Simulation summary

We ran BEEF-vdW on rhombohedral ZnP$_2$ (zinc diphosphide) [R3m, #160] (+0.5% biaxial strain parallel to (11$\bar{2}$0)) and found that its V/N is 17 Å³ per atom. As measured, unstrained ZnP2 (P41212) has a volume of 19.99 Å³/atom (diffraction).
When Pt2Ni3Pb4 [P3m1] (-1.5% biaxial strain in the (0001) plane) is calculated with r2SCAN, the V/N is 19 Å³ per atom.
When monoclinic HfTiSiGe [P2$_1$/m, #11] (+0.8% biaxial strain parallel to (001)) is calculated with PBEsol, the V/N is 16 Å³ per atom.
When LiCrS2 [C2/m] is calculated with PBEsol, the V/N is 15 Å³ per atom. As measured, LiCrS2 (P-3m1) has a volume of 15.57 Å³/atom (diffraction).
When tetragonal TiPd$_2$ [I4/mmm, #139] (P = 20 GPa) is calculated with PBEsol, the V/N is 14 Å³ per atom.
When monoclinic In$_5$BP$_6$ [C2/m, #12] is calculated with PBEsol, the V/N is 19 Å³ per atom.
We ran EAM (force field) on trigonal NiTi [P$\bar{3}$, #147] (uniaxial strain ∥ [0001]: +1%) (remark: doubtful) and found that its V/N is 14 Å³ per atom. In experiments on unstrained NiTi (P-3), the volume is 13.66 Å³/atom (diffraction).
We ran HSE06 on monoclinic CaMg$_5$Se$_6$ [C2/m, #12] and found that its V/N is 21 Å³ per atom.
We ran r2SCAN on orthorhombic K$_2$BaIrO$_5$ [Immm, #71] (P = 4 GPa) and found that its V/N is 15 Å³ per atom.
When trigonal Ba$_2$SrAl$_2$SnO$_9$ [P$\bar{3}$m1, #164] (+1.5% biaxial strain parallel to (0001)) is calculated with PBEsol, the V/N is 13 Å³ per atom.
When trigonal Ga$_4$P$_2$AsSb [P3m1, #156] (-1.5% biaxial strain parallel to (0001)) is calculated with PBEsol, the V/N is 22 Å³ per atom.
We ran PBE on W6Co6C [Fd-3m] and found that its V/N is 12 Å³ per atom.
We ran PET-OMAD-S+D3(BJ) (machine-learned potential) on orthorhombic Lu$_2$S$_3$ (lutetium(III) sulfide) [Pnma, #62] and found that its V/N is 19 Å³ per atom.
We ran r2SCAN on Ta2W4Mo [R-3m] (+2.4% uniaxial strain along [0001]) and found that its V/N is 17 Å³ per atom.
When HfPdAg [I4mm] (-1% uniaxial strain along [110]) is calculated with r2SCAN, the V/N is 17 Å³ per atom.
When orthorhombic CuHg$_2$GaS$_4$ [Ama2, #40] is calculated with r2SCAN, the V/N is 22 Å³ per atom.
When hexagonal InPbSb [P6$_3$mc, #186] is calculated with PBEsol, the V/N is 30 Å³ per atom.
We ran PET-OMAD-S+D3(BJ) (machine-learned potential) on Bi3S3O2 [I4/mmm] (at 4 GPa) and found that its V/N is 19 Å³ per atom. When Bi3S3O2 (I4/mmm) at ambient pressure is measured, the volume is 20.31 Å³/atom (diffraction).
We ran PBEsol on Ba2Al2O5 [P4/mmm] and found that its V/N is 13 Å³ per atom.
When orthorhombic Cr$_3$C$_2$ (chrome carbide) [Cmcm, #63] (uniaxial strain ∥ [010]: +2.4%) is calculated with MACE-MPA-0 (machine-learned potential), the V/N is 9 Å³ per atom. Experimentally, unstrained Cr3C2 (Pnma) has a volume of 8.98 Å³/atom (diffraction).
We ran GFN1-xTB (tight binding) on tetragonal ZnPb$_4$Se$_4$Te [I4mm, #107] and found that its V/N is 26 Å³ per atom.
We ran r2SCAN on rhombohedral ordered CdS$_{0.8}$Se$_{0.2}$ [R3m, #160] (-1% biaxial strain parallel to (0001)) and found that its V/N is 26 Å³ per atom.
When IrPd2 [I4/mmm] (at 12 GPa) is calculated with PBEsol, the V/N is 14 Å³ per atom.
When tetragonal LaCdIn$_5$ [P4/mmm, #123] is calculated with SevenNet-0 (machine-learned potential), the V/N is 28 Å³ per atom.
We ran GFN1-xTB (tight binding) on monoclinic InB$_3$N$_4$ [Cm, #8] (remark: doubtful: it relaxed to a cell whose proportions differ from the given one's by over 8%) and found that its V/N is 12 Å³ per atom.
When monoclinic TlFeSe$_2$ [C2/m, #12] (uniaxial strain ∥ [010]: -1%) is calculated with MACE-MPA-0 (machine-learned potential) (remark: not the ground state), the V/N is 25 Å³ per atom. Measurements on unstrained TlFeSe2 (C2/m) find a volume of 25.75 Å³/atom (diffraction).
When Cs2FeSe2 [Ibam] is calculated with HISS, the V/N is 37 Å³ per atom.
When tetragonal Ga$_5$Al$_2$Sb$_7$ [I$\bar{4}$m2, #119] (uniaxial strain ∥ [001]: -2.4%) is calculated with PBEsol, the V/N is 29 Å³ per atom.
We ran LAK on cubic YGaCl$_6$ [Fm$\bar{3}$m, #225] and found that its V/N is 31 Å³ per atom.
We ran r2SCAN on MgZr6Al [Cmmm] (Cmmm order) and found that its V/N is 22 Å³ per atom.
We ran PET-MAD-S 1.6 (machine-learned potential) on MAX-phase Ti$_2$GaN (uniaxial strain ∥ [1$\bar{1}$00]: +1.6%) and found that its V/N is 13 Å³ per atom.
When triclinic ScSeO [P$\bar{1}$, #2] is calculated with PBEsol, the V/N is 17 Å³ per atom.